Computed values

Experimentally, BN (hexagonal (layered), P63/mmc) has a smallest direct gap of 6.42 eV (film, 300 K, photocurrent excitation spectroscopy). The (110) facet of cubic BN (7.6 Å slab) was studied in HSE06@PBE, where its calculated smallest direct gap equals 4.664 eV. In2SeS (R3m) was studied in BLYP+D3(BJ), where its calculated smallest direct gap equals 0.294 eV. Within GGA-PBE, a 2D sheet of PtPdS4 (P2/m) (thickness 1 layer) is found to have a calculated smallest direct gap of 1.239 eV. The (110) facet of LiSi2N3 (Cmc2_1) (9.2 Å slab) was studied in PBE0@PBE, where its calculated smallest direct gap equals 5.944 eV. A 2D sheet of BiSbTe3 (R3m) (thickness 1 layer) was studied in DFT-LDA, where its calculated smallest direct gap equals 1.021 eV. Within DFT-LDA, a 2D sheet of HfSeS (Cm) (thickness 1 layer) is found to have a calculated smallest direct gap of 1.496 eV. A 2D sheet of GeBiInTe4 (R3m) (thickness 1 layer) was studied in HSEsol, where its calculated smallest direct gap equals 1.050 eV. The (11-20) facet of HgSnN2 (P3m1) (5.3 Å slab) was studied in DFT-LDA, where its calculated smallest direct gap equals 0.476 eV. As measured, bulk CdF2 (Fm-3m) has a smallest direct gap of 8.4 eV. Within GLLB-SC, the (110) surface of fluorite CdF2 (Fm-3m) (5.6 Å film) is found to have a calculated smallest direct gap of 6.479 eV. Experimentally, bulk Ga2O3 (α (corundum), R-3c) has a smallest direct gap of 5.3 eV. The (0001) facet of corundum-type Ga2O3 (4.5 Å slab) was studied in r²SCAN, where its calculated smallest direct gap equals 2.919 eV. Within GLLB-SC, zinc-blende SiGe (F-43m) is found to have a calculated smallest direct gap of 2.280 eV. Within HSE06@PBE, the (010) facet of Ga3P2As (Imm2) (5.9 Å slab) is found to have a calculated smallest direct gap of 1.660 eV. A sheet of Ga2SeS (P-3m1) (1 layer) was studied in DFT-LDA, where its calculated smallest direct gap equals 2.388 eV. A 2D sheet of In2GaSe2S (Cm) (thickness 1 layer) was studied in PBE+D3(BJ), where its calculated smallest direct gap equals 1.830 eV. A sheet of PtS2 (P-3m1) (2 layers) was studied in HSEsol, where its calculated smallest direct gap equals 1.832 eV. A film, in (110) orientation, of BaTe (about 10 Å thick, with lead in place of the outermost barium) was studied in HSE06@PBE, where its calculated smallest direct gap equals 1.308 eV. Within HSE06@PBE, the (101) facet of NaMgAs (P4/nmm) (11.2 Å slab) is found to have a calculated smallest direct gap of 1.105 eV. As measured, NaCl (Fm-3m) has a band gap of 9.1 eV. rock-salt NaCl (Fm-3m) was studied in PBE0@PBE, where its calculated smallest direct gap equals 7.096 eV. The (010) surface of Al3InP2Sb2 (Cm) (6.3 Å film) was studied in GGA-PBE, where its calculated smallest direct gap equals 0.388 eV. The (100) facet of Ag2GeO3 (Pmmn) (6.1 Å slab) was studied in r²SCAN, where its calculated smallest direct gap equals 0.564 eV. As measured, bulk ScN (rock-salt, Fm-3m) has a smallest direct gap of 2.1 eV. The (001) facet of cubic ScN (13.5 Å slab) was studied in HSE (remark: doubtful: differences from other cells or methods may come from unequal k-meshes, smearings or other settings), where its calculated smallest direct gap equals 0.944 eV. Within r²SCAN, the (010) surface of Ge3Sn (P21/m) (4.1 Å film, hydrogen-capped) is found to have a calculated smallest direct gap of 3.128 eV. A sheet of Sc2Se2Te (R-3m) (3 layers) was studied in HSE, where its calculated smallest direct gap equals 2.332 eV. Zn5S4Te (I-4m2) was studied in HSEsol, where its calculated smallest direct gap equals 2.178 eV.